First-principles data

Calculations on Fe2Pt3Mn (space group C2/m) with HSE06 (remark: not the ground state) yield a calculated bandgap of 0.00 eV.
Calculations on ZrAgAl2 (space group P4/mmm) with HSE06 yield a calculated bandgap of 0.00 eV.
Calculations on stannite Cu2CdGeSe4 (space group I-42m) (-3.6% biaxial strain in the (001) plane) with HSE06 yield a calculated bandgap of 1.00 eV. Experiment gives unstrained Cu2CdGeSe4 (I-42m) a band gap of 1.29 eV (300 K).
Calculations on Mg2ZnO3 (space group Cc) (-2.4% biaxial strain in the (001) plane) with DD-r2SCANH yield a calculated bandgap of 5.96 eV.
With HSE06, we obtain for CuSrSF (space group P4/nmm) a calculated bandgap of 2.83 eV. Measurements on CuSrSF (P4/nmm) find a band gap of 3.1 eV.
Calculations on chalcopyrite-type ZnSiP2 with HSE06 yield a calculated bandgap of 2.00 eV. When it is measured, the band gap is 2.07 eV (experimental pseudodirect gap quoted from Landolt-Börnstein).
With r2SCAN, we obtain for Zn4SeTe3 (space group Pmm2) a calculated bandgap of 1.54 eV.
With MS-B86bl, we obtain for GaSb3As4 (space group P-3m1) a calculated bandgap of 0.00 eV.
With LDA (VWN), we obtain for TlLaSSe (space group P-6m2) (lattice fixed to that of YTlSSe) a calculated bandgap of 1.43 eV.
With DD-r2SCANH, we obtain for AgRb5O2Te (space group P4/mmm) a calculated bandgap of 3.68 eV.
Calculations on AlGa3PAs3 (space group R3m) (under 4 GPa pressure) with LAK yield a calculated bandgap of 2.00 eV.
With LDA, we obtain for orthorhombic WP (+2% (010) biaxial strain) a calculated bandgap of 0.00 eV. Measurements on unstrained WP (B31, Pnma) find a band gap of 0 eV (a metal, no gap).
Calculations on CaAuGaAl2 intermetallic (space group I4mm) with HSE06 yield a calculated bandgap of 0.00 eV.
With HSE06, we obtain for B3P2Sb (space group Imm2) (uniaxial strain ε = +3.6% along [100]) a calculated bandgap of 1.17 eV.
Calculations on ScAlN2 (scandium aluminum nitride) (space group P4/mmm) (+2.4% (001) biaxial strain) with DD-r2SCANH yield a calculated bandgap of 1.92 eV.
With r2SCAN0, we obtain for Cs2TaOI4Br (space group I4mm) a calculated bandgap of 3.04 eV.
Calculations on TiSn2C3 (titanium tin carbide) (space group P63mc) with WC yield a calculated bandgap of 1.12 eV.
Calculations on Sn5Ge4Si3 (space group P3m1) with HSE06 yield a calculated bandgap of 0.00 eV.
With M06, we obtain for PdNa2ClBr3 (space group Amm2) a calculated bandgap of 2.89 eV.
Calculations on LiNaSeO4 (space group I-4) with DSH yield a calculated bandgap of 9.41 eV.
With HSE06, we obtain for Pt3Rh (space group Pm-3m) (on the lattice of Mn3Rh) a calculated bandgap of 0.00 eV.
Calculations on BeSO4 (space group I-4) (at 4.5 GPa) with GLLB-SC yield a calculated bandgap of 11.38 eV.
With r2SCAN, we obtain for MgCd4O5 (magnesium cadmium oxide) (space group I-4) a calculated bandgap of 0.68 eV.
Calculations on HgZnSe2 (mercury zinc selenide) (space group Cm) (under 4 GPa pressure) with optB88-vdW (remark: doubtful: the gap is so narrow that the bands may be crossed or inverted) yield a calculated bandgap of 0.03 eV.